* body-centered cubic vanadium metal: optB86b-vdW V spin moment 0.00 μ_B
* cubic GaV4S8: hybrid DFT (HSE06) V spin moment 1.66 μ_B; vs measured: GaV4S8 (R3m): ordered moment = 0.3 μB (for V, the larger of two sites' moments, at 1.5 K, by neutron diffraction, on a powder)
* rhombohedral vanadium trioxide: PBE0 V spin moment 1.48 μ_B; vs measured: ordered moment = 1.2 μB (for V)
* Heusler Ni2VSn: revPBE+D3 V spin moment 0.97 μ_B
* orthorhombic VAu2 (space group Cmcm): rev-vdW-DF2 V spin moment 1.85 μ_B